formula  space group  case  method  remark  result  observed
BiGaO3  Pmc21  Mg-on-Bi substitution, 1 in 6  PBEsol  -  calculated maximum bandgap in the neighbourhood of the Fermi energy 2.838 eV; calculated energy of the lowest unoccupied state relative to the highest occupied state 0.000 eV  -
NaSr2TlCl6  R3  Sc-on-Sr substitution (site 2 of 2), 1 in 8  HSE06  -  calculated maximum bandgap in the neighbourhood of the Fermi energy 3.940 eV; calculated energy of the lowest unoccupied state relative to the highest occupied state 1.680 eV; net spin magnetic moment per cell 1 Bohr magnetons; largest single-site spin moment (m_max) 0.791 Bohr magnetons  -
wolframite-type scandium niobate  -  Ca-on-Sc substitution, 1 in 4  DD-RSH-CAM  -  calculated maximum bandgap in the neighbourhood of the Fermi energy 4.195 eV; calculated energy of the lowest unoccupied state relative to the highest occupied state 1.499 eV; net spin magnetic moment per cell 1 Bohr magnetons; largest single-site spin moment (m_max) 0.484 Bohr magnetons  ScNbO4 (P2/c): optical gap = 4.8 eV (from a fit with excitons, not a Tauc plot, at room temperature, by diffuse reflectance, on a powder)
Ag2CO3  P-6  Si substituting for C (site 1 of 3), 1 in 6  DD-r²SCANH  -  calculated maximum bandgap in the neighbourhood of the Fermi energy 2.524 eV; calculated energy of the lowest unoccupied state relative to the highest occupied state 2.524 eV  undoped Ag2CO3 (monoclinic, P21/m): band gap = 2.5 eV
ZnIn2SnAs4  I-42m  Ga-on-Zn substitution, 1 in 4  HSE06  -  calculated maximum bandgap in the neighbourhood of the Fermi energy 0.296 eV; calculated energy of the lowest unoccupied state relative to the highest occupied state 0.000 eV  -
In2SnS5  P1  Al-on-In substitution (site 1 of 2), 1 in 8  LDA  -  calculated maximum bandgap in the neighbourhood of the Fermi energy 1.401 eV; calculated energy of the lowest unoccupied state relative to the highest occupied state 1.401 eV  -
rhombohedral perovskite LAO  -  Nb-on-Al substitution, 1 in 8  r²SCAN+D3(BJ)  doubtful: the run may have ended in a false, metastable or unconverged electronic or spin state  calculated maximum bandgap in the neighbourhood of the Fermi energy 3.295 eV; calculated energy of the lowest unoccupied state relative to the highest occupied state 0.000 eV  undoped LaAlO3 (perovskite, R-3c): band gap = 5.6 eV
ordered Bi2S0.5Te2.5  P1  -  RS-DDH  -  calculated maximum bandgap in the neighbourhood of the Fermi energy 0.697 eV; calculated energy of the lowest unoccupied state relative to the highest occupied state 0.697 eV  -
FeSeO4  Pmn21  N substituting for O (site 1 of 3), 6.25% N  r2SCAN  not the ground state  calculated maximum bandgap in the neighbourhood of the Fermi energy 0.959 eV; calculated energy of the lowest unoccupied state relative to the highest occupied state 0.048 eV  -
alpha-calcium fluoride  -  Cu-on-Ca substitution, 1 in 16  HSE06  doubtful: the run may have ended in a false, metastable or unconverged electronic or spin state  calculated maximum bandgap in the neighbourhood of the Fermi energy 5.766 eV; calculated energy of the lowest unoccupied state relative to the highest occupied state 1.863 eV  undoped CaF2 (Fm-3m): band gap = 12.0 eV (298 K)
ordered In0.25Ga0.75P0.5Sb0.5  P-4m2  neutral P antisite on the Sb site, 32-atom cell  HSE06  -  calculated maximum bandgap in the neighbourhood of the Fermi energy 0.737 eV; calculated energy of the lowest unoccupied state relative to the highest occupied state 0.737 eV  -
SbAsO3  -  sheet  HISS  -  calculated maximum bandgap in the neighbourhood of the Fermi energy 5.796 eV; calculated energy of the lowest unoccupied state relative to the highest occupied state 5.796 eV  -
ordered In0.125Ga0.75Al0.125P  P1  -  PBEsol  -  calculated maximum bandgap in the neighbourhood of the Fermi energy 0.550 eV; calculated energy of the lowest unoccupied state relative to the highest occupied state 0.550 eV  -
tetragonal SiS2  I-42d  Cu substituting for Si, 1 in 8  HSE06  -  calculated maximum bandgap in the neighbourhood of the Fermi energy 3.100 eV; calculated energy of the lowest unoccupied state relative to the highest occupied state 0.000 eV; net spin magnetic moment per cell 1 Bohr magnetons; largest single-site spin moment (m_max) 0.124 Bohr magnetons  -
ordered CuGa0.75Al0.25O2  P2/m  neutral Ga-site vacancy (site 1 of 3), 32-atom cell  PBEsol  -  calculated maximum bandgap in the neighbourhood of the Fermi energy 1.168 eV; calculated energy of the lowest unoccupied state relative to the highest occupied state 0.000 eV  -
Sr2AlNbO6  Fm-3m  In substituting for Sr, 1 in 8  HSE06  -  calculated maximum bandgap in the neighbourhood of the Fermi energy 1.536 eV; calculated energy of the lowest unoccupied state relative to the highest occupied state 1.138 eV; net spin magnetic moment per cell 1 Bohr magnetons; largest single-site spin moment (m_max) 0.541 Bohr magnetons  -
SrMg2WN4  Pmn21  neutral N-site vacancy (3-fold site), 32-atom cell  HSE06  doubtful: a label or description may not fit the structure that was computed  calculated maximum bandgap in the neighbourhood of the Fermi energy 1.649 eV; calculated energy of the lowest unoccupied state relative to the highest occupied state 1.102 eV  -
Pb6S2Se3Te  P3m1  Br-on-Se substitution (site 1 of 3), 1 in 12  HSE06  -  calculated maximum bandgap in the neighbourhood of the Fermi energy 0.754 eV; calculated energy of the lowest unoccupied state relative to the highest occupied state 0.000 eV  -
NaHgBiF6  P3  neutral F-site vacancy (next to 2 Bi, 8 F, 1 Hg and 1 Na), 27-atom cell  HSE06  -  calculated maximum bandgap in the neighbourhood of the Fermi energy 2.341 eV; calculated energy of the lowest unoccupied state relative to the highest occupied state 1.302 eV; net spin magnetic moment per cell 1 Bohr magnetons; largest single-site spin moment (m_max) 0.346 Bohr magnetons  -
ferroelectric lithium niobate  R3c  -  r²SCAN+rVV10  -  calculated maximum bandgap in the neighbourhood of the Fermi energy 3.989 eV; calculated energy of the lowest unoccupied state relative to the highest occupied state 3.989 eV  band gap = 4.0 eV (trigonal)
wurtzite-derived beryllium silicon nitride  -  Ga-on-Si substitution, 1 in 16  r2SCAN  -  calculated maximum bandgap in the neighbourhood of the Fermi energy 5.725 eV; calculated energy of the lowest unoccupied state relative to the highest occupied state 0.000 eV  -
Ba2ZrSnO6  P4/mmm  neutral Sn interstitial, 30-atom cell  GW (G0W0 from PBEsol)  -  calculated maximum bandgap in the neighbourhood of the Fermi energy 3.467 eV; calculated energy of the lowest unoccupied state relative to the highest occupied state 3.467 eV  undoped BaZr0.5Sn0.5O3 (alloy, Pm-3m): band gap = 4.2 eV (UV-vis diffuse reflectance at room temperature)
cubic rubidium hexafluorotitanate  -  -  HSE06  -  calculated maximum bandgap in the neighbourhood of the Fermi energy 7.335 eV; calculated energy of the lowest unoccupied state relative to the highest occupied state 7.335 eV  -
scheelite-type strontium molybdate  I41/a  As-on-Mo substitution, 1 in 4  HSE06  -  calculated maximum bandgap in the neighbourhood of the Fermi energy 4.254 eV; calculated energy of the lowest unoccupied state relative to the highest occupied state 0.634 eV; net spin magnetic moment per cell 1 Bohr magnetons; largest single-site spin moment (m_max) 0.214 Bohr magnetons  -
natrochalcite-type NaH3Co2Mo2O10  -  -  optPBE-vdW  -  calculated maximum bandgap in the neighbourhood of the Fermi energy 0.511 eV; calculated energy of the lowest unoccupied state relative to the highest occupied state 0.511 eV  -
LiHFeAsO5  P-1  -  HSE06  not the ground state  calculated maximum bandgap in the neighbourhood of the Fermi energy 3.427 eV; calculated energy of the lowest unoccupied state relative to the highest occupied state 3.427 eV; largest single-site spin moment (m_max) 4.247 Bohr magnetons  -
half-Heusler TiPtGe  F-43m  Mo-on-Pt substitution, 1 in 8  DD-r²SCANH  doubtful: the moment doesn't fit the electron count, so bands are partly filled on this k-mesh  calculated maximum bandgap in the neighbourhood of the Fermi energy 0.518 eV; calculated energy of the lowest unoccupied state relative to the highest occupied state 0.000 eV; net spin magnetic moment per cell 3.5 Bohr magnetons; largest single-site spin moment (m_max) 0.598 Bohr magnetons  -
BaHBr2  P2/m  -  TPSS  -  calculated maximum bandgap in the neighbourhood of the Fermi energy 4.972 eV; calculated energy of the lowest unoccupied state relative to the highest occupied state 4.972 eV  -
Ba2LaTaO6  C2/m  -  HISS  -  calculated maximum bandgap in the neighbourhood of the Fermi energy 5.850 eV; calculated energy of the lowest unoccupied state relative to the highest occupied state 5.850 eV  -
Sc6InN7  I4/mmm  -  CAM-B3LYP  -  calculated maximum bandgap in the neighbourhood of the Fermi energy 3.959 eV; calculated energy of the lowest unoccupied state relative to the highest occupied state 3.959 eV  -
InGaAlP3  Pm  Si-on-Ga substitution (site 1 of 2), 1 in 4  HSE06  -  calculated maximum bandgap in the neighbourhood of the Fermi energy 1.560 eV; calculated energy of the lowest unoccupied state relative to the highest occupied state 0.000 eV  -
BiRuF6  R-3  -  r2SCAN  -  calculated maximum bandgap in the neighbourhood of the Fermi energy 0.784 eV; calculated energy of the lowest unoccupied state relative to the highest occupied state 0.674 eV  -